Computed values

tetragonal Zn$_3$Al (space group I4/mmm, no. 139), neutral aluminum vacancy (V$_{\mathrm{Al}}$), calculated in a cell of 32 atoms by PBEsol => mean density of states in a window of roughly ±0.4 eV centred on E$_F$ 0.330 states/eV per atom
Nb3B2 (space group P4/mbm), Ga substituting for Nb (12-fold site), 1 in 18 by r2SCAN+SOC => mean density of states in a window of roughly ±0.4 eV centred on E$_F$ 0.319 states/eV per atom
orthorhombic Sc$_2$ZrO (space group Cmmm, no. 65) by PBEsol => mean density of states in a window of roughly ±0.4 eV centred on E$_F$ 0.892 states/eV per atom, Hill shear modulus 51.57 GPa, Young's modulus E in the Hill approximation 132.5 GPa, VRH Poisson's ratio 0.285, polycrystalline longitudinal sound velocity 5.969 km/s, S-wave velocity of the polycrystalline material 3.275 km/s
trigonal Cr$_2$Se$_3$ (space group P$\bar{3}$1c, no. 163), titanium replacing chromium (Ti$_{\mathrm{Cr}}$) (site 2 of 3), 1 in every 16 substituted by PBEsol => mean density of states in a window of roughly ±0.4 eV centred on E$_F$ 0.387 states/eV per atom, spin polarisation of the electronic states near the Fermi level 58.16 %, total spin magnetic moment of the cell 45.69 μ_B, largest on-site spin moment 2.974 μ_B
tetragonal Sr$_2$Rh$_3$AgSb$_4$ (space group P$\bar{4}$m2, no. 115), neutral strontium vacancy (V$_{\mathrm{Sr}}$), calculated in a cell of 30 atoms by r2SCAN => mean density of states in a window of roughly ±0.4 eV centred on E$_F$ 0.572 states/eV per atom
hexagonal Ca$_5$Mg (space group P$\bar{6}$m2, no. 187), silver replacing magnesium (Ag$_{\mathrm{Mg}}$), 1 in every 4 substituted by mBEEF => mean density of states in a window of roughly ±0.4 eV centred on E$_F$ 1.027 states/eV per atom
ScMnRuSi2 (space group I-4m2) by MS1 => mean density of states in a window of roughly ±0.4 eV centred on E$_F$ 0.349 states/eV per atom, spin polarisation of the electronic states near the Fermi level 15.09 %, largest on-site spin moment 2.882 μ_B
ZrSnSe$_4$, nanosheet by PBEsol => mean density of states in a window of roughly ±0.4 eV centred on E$_F$ 0.247 states/eV per atom
tetragonal HfZrNb$_2$Si$_2$ (space group I4mm, no. 107), aluminum replacing silicon (Al$_{\mathrm{Si}}$) (next to 4 Hf, 4 Nb and 1 Zr), 1 in every 10 substituted by HISS => mean density of states in a window of roughly ±0.4 eV centred on E$_F$ 0.418 states/eV per atom
trigonal Ta$_4$V$_2$C$_3$ (space group P3m1, no. 156) by HSE06 => mean density of states in a window of roughly ±0.4 eV centred on E$_F$ 0.275 states/eV per atom
orthorhombic Pd$_2$B (space group Pnnm, no. 58), indium replacing palladium (In$_{\mathrm{Pd}}$), 1 in every 16 substituted by r2SCAN => mean density of states in a window of roughly ±0.4 eV centred on E$_F$ 0.228 states/eV per atom
trigonal Pt$_3$Au$_2$ (space group P$\bar{3}$m1, no. 164), copper replacing gold (Cu$_{\mathrm{Au}}$), 1 in every 14 substituted by PBEsol => mean density of states in a window of roughly ±0.4 eV centred on E$_F$ 0.945 states/eV per atom
triclinic Pd$_3$InAs (space group P1, no. 1) by SOGGA => mean density of states in a window of roughly ±0.4 eV centred on E$_F$ 0.392 states/eV per atom
HfZr2Cu (space group P4/mmm) by HSE12s => mean density of states in a window of roughly ±0.4 eV centred on E$_F$ 0.743 states/eV per atom
tetragonal Mg$_2$BiO$_4$ (space group I4$_1$/amd, no. 141), neutral carbon interstitial defect (C$_{\mathrm{i}}$), calculated in a cell of 28 atoms by r2SCAN => mean density of states in a window of roughly ±0.4 eV centred on E$_F$ 0.000 states/eV per atom
monoclinic Ti$_8$GaC$_4$ (space group C2/m, no. 12), tantalum replacing titanium (Ta$_{\mathrm{Ti}}$) (site 2 of 2), 1 in every 16 substituted by r2SCAN-L => mean density of states in a window of roughly ±0.4 eV centred on E$_F$ 0.579 states/eV per atom
tetragonal HfSb$_2$ (space group P4/nmm, no. 129), tantalum replacing hafnium (Ta$_{\mathrm{Hf}}$), 1 in every 8 substituted by PBEsol => mean density of states in a window of roughly ±0.4 eV centred on E$_F$ 0.351 states/eV per atom
rhombohedral Ti$_3$Ni$_4$ (space group R$\bar{3}$, no. 148) by HISS => mean density of states in a window of roughly ±0.4 eV centred on E$_F$ 0.459 states/eV per atom
tetragonal FePdP (space group P4/nmm, no. 129), arsenic replacing phosphorus (As$_{\mathrm{P}}$), 1 in every 8 substituted by PBEsol => mean density of states in a window of roughly ±0.4 eV centred on E$_F$ 0.915 states/eV per atom, spin polarisation of the electronic states near the Fermi level -36.92 %, total spin magnetic moment of the cell 4.758 μ_B, largest on-site spin moment 0.583 μ_B
TaMoSi2C4 (space group P3m1), Sc substituting for Mo, 1 in 4 by SOGGA => mean density of states in a window of roughly ±0.4 eV centred on E$_F$ 0.356 states/eV per atom
A15 Mo$_3$Ge, indium replacing molybdenum (In$_{\mathrm{Mo}}$), 1 in every 24 substituted by r2SCAN => mean density of states in a window of roughly ±0.4 eV centred on E$_F$ 0.507 states/eV per atom
hexagonal Hf$_5$GaSb$_3$ (space group P6$_3$/mcm, no. 193), lead replacing antimony (Pb$_{\mathrm{Sb}}$), 1 in every 12 substituted by optB88-vdW => mean density of states in a window of roughly ±0.4 eV centred on E$_F$ 0.425 states/eV per atom
WSn3S5Se3 (space group Cm), As substituting for S (site 1 of 3), 1 in 10 by HSE03 => mean density of states in a window of roughly ±0.4 eV centred on E$_F$ 0.213 states/eV per atom
Y2Ir4CuP3 (space group P-4m2), neutral P vacancy (4-fold site), 40-atom cell by HSE06 => mean density of states in a window of roughly ±0.4 eV centred on E$_F$ 0.245 states/eV per atom
C15 ScIr2 (space group Fd-3m), Y substituting for Sc, 1 in 8 by r2SCAN => mean density of states in a window of roughly ±0.4 eV centred on E$_F$ 0.753 states/eV per atom
ZrIr3B4 (space group P63/m), Hf substituting for Zr, 25% Hf by HSE06 => mean density of states in a window of roughly ±0.4 eV centred on E$_F$ 0.205 states/eV per atom
Pt3NiCuAl3 (space group R3) by optB86b-vdW => mean density of states in a window of roughly ±0.4 eV centred on E$_F$ 0.423 states/eV per atom
tetragonal Nb$_{14}$MoRh (space group P4/mmm, no. 123), neutral niobium vacancy (V$_{\mathrm{Nb}}$) (site 1 of 5), calculated in a cell of 32 atoms by r2SCAN => mean density of states in a window of roughly ±0.4 eV centred on E$_F$ 1.081 states/eV per atom
L10 CoPt (space group P4/mmm, no. 123) by optPBE-vdW => mean density of states in a window of roughly ±0.4 eV centred on E$_F$ 1.236 states/eV per atom, spin polarisation of the electronic states near the Fermi level -59.52 %, largest on-site spin moment 1.885 μ_B [experiment: ordered moment 1.7 μB (for Co, on a powder)]
tetragonal Hf$_2$VAuC (space group P4/mmm, no. 123), neutral gold-on-vanadium antisite defect (Au$_{\mathrm{V}}$), calculated in a cell of 30 atoms by PBEsol (remark: doubtful) => mean density of states in a window of roughly ±0.4 eV centred on E$_F$ 0.645 states/eV per atom, spin polarisation of the electronic states near the Fermi level 0.29 %, total spin magnetic moment of the cell 1.472 μ_B, largest on-site spin moment 0.848 μ_B
BaPdGe2 (space group R-3m) by AM05 => mean density of states in a window of roughly ±0.4 eV centred on E$_F$ 0.336 states/eV per atom
cubic Ca$_3$YAu$_4$ (space group Im$\bar{3}$m, no. 229), magnesium replacing calcium (Mg$_{\mathrm{Ca}}$), 1 in every 12 substituted by AM05 => mean density of states in a window of roughly ±0.4 eV centred on E$_F$ 0.626 states/eV per atom